Calculated properties

Compound  Symmetry  Case  Theory  Remark  Result  measured
Ti2WNi  Fm-3m  +0.5% uniaxial strain along [001]  GGA-PBEsol  -  density of states within about 0.2 eV of the Fermi level 0.490 states/eV per atom; mean Fermi velocity 3.097 10⁵ m/s; energy relative to the unstrained cell 0.251 meV/atom; uniaxial stress, positive in tension 1.101 GPa  -
CrNiP  P-62m  -  SCAN+rVV10  -  net moment 1.00 μB per atom  CrNiP (Pnma): net moment 0.272 μB/atom (with 9.7% by weight of a second CrNiP phase, at 4.2 K, from an Arrott plot of magnetisation, on a polycrystal)
Si2MoVN4  P3m1  -  r²SCAN  -  density of states within about 0.2 eV of the Fermi level 0.265 states/eV per atom  -
NaZnTeH  R-3m  -  r²SCAN  -  mean electron mass 0.31 electron masses  -
Rb2Sb2STe3  P1  -  r2SCAN+D3(BJ)-ATM  doubtful  hole mass (harmonic mean over directions) 1.846 m_e  -
In3AlSbPAs2  Cm  -  HISS  -  mean electron mass 0.09 electron masses  -
ordered Ga0.25Al0.75As  P-43m  -3% (001) biaxial strain  r²SCAN  -  density 4.234 g/cm³; mean distance to the nearest neighbour 2.430 Å; shortest distance from Ga to its first shell of neighbours 2.436 Å; longest distance from Ga to its first shell of neighbours 2.436 Å; strain normal to the (001) plane 2.741 %  -
Sr3InO  Pm-3m  -  revTPSS  -  density of states within about 0.2 eV of the Fermi level 0.935 states/eV per atom  -
TlPF6  R-3m  -0.8% biaxial strain in the (0001) plane  TASK  -  calculated smallest direct gap 8.786 eV  -
Y4SeO3F4  I4mm  -  r²SCAN  -  calculated band gap 2.27 eV  -
ScAsO3  R3m  -  DD-RSH-CAM+SOC  -  calculated band gap 6.91 eV  -
Ba3MoO6  C2/m  -0.75% (001) biaxial strain  HSE  -  calculated smallest direct gap 3.807 eV; energy relative to the unstrained cell 0.658 meV/atom; mean in-plane stress, positive in tension -0.842 GPa  -
MgCd4Se2Te3  I-4m2  -  HSE  -  volume 32.1 Å³ per atom  -
Zn2Hg4Se5Te  P3m1  +3% (10-10) biaxial strain  r²SCAN  without LO-TO splitting  top optical phonon 206 cm⁻¹  -
Ba3Cr2S6  I4/mmm  -  optB88-vdW  doubtful: it includes the strain energy of another functional's geometry  energy of formation -1.66 eV per atom  -
CdSe  R3m  -  DSH  -  calculated band gap 1.72 eV  CdSe (P63mc): band gap 1.7 eV (300 K)
2H-SnS2  -  +1.6% (10-10) biaxial strain  r2SCANh  -  calculated band gap 2.39 eV  unstrained SnS2 (hexagonal, P-3m1): band gap 2.22 eV (300 K)
SrScAgSe3  Cmcm  -  r2SCANh  -  calculated smallest direct gap 2.052 eV  -
Rb2MgSiTe4  I-42m  -  GGA-PBEsol  -  volume 33.7 Å³ per atom  -
LiK2AlCl6  Fm-3m  -  DFT-LDA  -  energy of formation -2.00 eV per atom  -
InAl3AsSb3  Cm  +1% (001) biaxial strain  r2SCAN+D4  -  calculated band gap 0.78 eV  -
Cd2V2O7  C2/m  -  GGA-PBEsol  -  shear modulus (Hill average) 27.97 GPa; Young's modulus (Hill average) 76.32 GPa; Poisson's ratio (Hill average) 0.364; longitudinal speed of sound in a polycrystal 5.271 km/s; transverse speed of sound in a polycrystal 2.436 km/s; elastic Debye temperature 338.6 K  -
CaY3Pt4Cd2  C2  -  r²SCAN  -  density of states within about 0.4 eV of the Fermi level 0.525 states/eV per atom; highest zone-centre vibration of the computed cell 222.3 cm⁻¹; energy of mixing from Ca2Pt2Cd and Y2Pt2Cd in the Immm structure -1.039 meV/atom  -
ScGa2Al2N5  R3m  -0.5% (0001) biaxial strain  vdW-DF-cx  -  calculated smallest direct gap 2.703 eV  -
Ag2B2Se3S  P1  -  GGA-PBEsol  -  bulk modulus 25 GPa  -
FeB  Cmcm  -1.2% biaxial strain in the (001) plane  PBEsol+DMFT  -  largest lasting moment of a d shell in the paramagnet 0.937 μB; largest instantaneous moment of a d shell 1.901 μB; mass enhancement of the quasiparticles 2.655  -
LaScPt2Zn  I-4m2  +3% biaxial strain in the (001) plane  HSEsol  -  calculated band gap 0.00 eV  -
PbBeZn2S4  P3m1  -  GGA-PBEsol  -  energy of formation -0.67 eV per atom  -
Ga3B4P7  I-4m2  at a pressure of 1.5 GPa  HSE  -  calculated smallest direct gap 1.077 eV  -
Mn2OSe  I-42d  on the lattice of Cd2OSe  PBEsol+DMFT  -  largest lasting moment of a d shell in the paramagnet 4.867 μB; largest instantaneous moment of a d shell 4.880 μB  -
ordered CdS0.25Te0.75  R3m  -  B1WC  -  calculated band gap 1.01 eV  -
NaNbSe2  P63/mmc  -  GGA-PBEsol  without LO-TO splitting  top optical phonon 315 cm⁻¹  -